AuPd₂V (P4/mmm), uniaxial strain ε = -1.5% along [100] / DFT (PBEsol) / lowest optical phonon at the zone centre (negative if imaginary) 75.37 cm⁻¹
As₃Ga₅PSb (R3m) / DFT (r2SCAN) / density 5.152 g/cm³ / mean distance to the nearest neighbour 2.445 Å / lattice constant a 4.044 Å / lattice constant c 49.58 Å / mean distance from the Ga site to its 4 nearest neighbours 2.479 Å
ordered PbGe₀.₅Si₃.₅ (R3m) / PET-OMAD-S (machine-learned potential) / formation energy 0.27 eV per atom
Ag₂Bi₂Cs₃Rb (Pm) / r2SCAN+rVV10 (remark: doubtful: it includes the strain energy of another functional's geometry) / formation energy -0.41 eV per atom
ordered GeSe₀.₅S₀.₅ (Pmc2₁) / DD-r2SCANH / calculated band gap 1.61 eV; vs lab value: GeSe0.5S0.5 (alloy, Pnma): band gap 1.38 eV (polarised absorption and photoreflectance)
Al₂As₂BSb (Pm) / hybrid DFT (HSE06) (remark: without LO-TO splitting) / highest zone-center phonon 603 cm⁻¹
GdOSn (P4/nmm) / DFT (PBEsol) / volume 20.2 Å³ per atom
AuBaNaSeTe (P2) / DFT (r2SCAN) / calculated band gap 2.25 eV
Hf₂N₄TiV (Pmm2) / optB86b-vdW (remark: doubtful: it includes the strain energy of another functional's geometry) / formation energy -1.75 eV per atom
LiMgN (F-43m) / DFT (PBEsol) / volume 10.2 Å³ per atom
SrAgLiSi2 (I-4m2) / DFT (LDA) / formation energy -0.42 eV per atom
BeCdP₄SiSn (I4̄) / PET-OMat-S (machine-learned potential) / elastic constant C44 54.17 GPa / highest zone-centre vibration of the computed cell 500.5 cm⁻¹ / energy of mixing from BeCdSn2P4 and BeCdSi2P4 in the I-4 structure 28.25 meV/atom / Poisson's ratio (Hill average) 0.259 / longitudinal speed of sound in a polycrystal 5.744 km/s / transverse speed of sound in a polycrystal 3.275 km/s
PtZn₃ (P4/mmm) / PET-OMat-S (machine-learned potential) (remark: without LO-TO splitting) / highest zone-center phonon 174 cm⁻¹
GeO₈SiSn₂ (I4̄m2) / DFT (r2SCAN) / electron effective mass 0.25 electron masses
AuGeAs2 (C2/m), at 20 GPa / r2SCAN-L / volume 17.1 Å³ per atom
Co₄NbNi (F4̄3m), lattice fixed to that of NbIrCo₄ / PET-OMat-S (machine-learned potential) (remark: without LO-TO splitting) / highest zone-center phonon 352 cm⁻¹
Li₂PdSb (F4̄3m) / SevenNet-0 (machine-learned potential) / volume 16.4 Å³ per atom
Rh2O3(II)-type Ga₂O₃, under biaxial strain of -0.5% in the (010) plane / DFT (r2SCAN) / calculated smallest direct gap 3.454 eV; vs lab value: unstrained Ga2O3 (β, C2/m): smallest direct gap 4.9 eV (ARPES)
Al₂N₆Sc₃Y (P2/m) / WC (remark: doubtful: the gap is so narrow that the bands may be inverted) / electron effective mass 0.19 electron masses
BBrCd₂ClKO₃ (R3) / DFT (PBEsol) / formation energy -1.66 eV per atom
HfOSe (P4/nmm) / hybrid DFT (HSE06) / calculated band gap 1.65 eV
TiZr₂ (I4/mmm) / hybrid DFT (HSE06) (remark: doubtful: it includes the strain energy of another functional's geometry) / formation energy 0.10 eV per atom
Cd2ThS4 (Cmmm) / DFT (PBEsol) / volume 23.4 Å³ per atom
Ba2BiSbO6 (R-3) / r2SCAN+rVV10 / formation energy -2.32 eV per atom
Nb2Zr2C3 (R3m) / DFT (PBEsol) (remark: without LO-TO splitting) / highest zone-center phonon 658 cm⁻¹
TiPtSi (F-43m) / r2SCAN+rVV10 (remark: doubtful: it includes the strain energy of another functional's geometry) / formation energy -1.05 eV per atom
BiLiOSe (P4/nmm), under biaxial strain of -0.75% in the (001) plane / AM05+SOC / energy relative to the unstrained cell 0.952 meV/atom / mean in-plane stress, positive in tension -1.115 GPa
CdP₂Si chalcopyrite, under biaxial strain of +2% in the (100) plane / DFT (PBEsol) (remark: without LO-TO splitting) / highest zone-center phonon 463 cm⁻¹
In2Al5P4As3 (R3m) / DFT (LDA) / volume 22.3 Å³ per atom
Ge₂O₇ScY (C2) / DFT (r2SCAN) / hole mass (harmonic mean over directions) 1.891 m_e
Cs₄H₄S₂SeTe (Cm) / DFT (LDA) / electron effective mass 0.38 electron masses
Li₂O₄SbTl (I4̄2m), lattice fixed to that of Li₂TlAsO₄ / DFT (r2SCAN) / static dielectric constant 13.3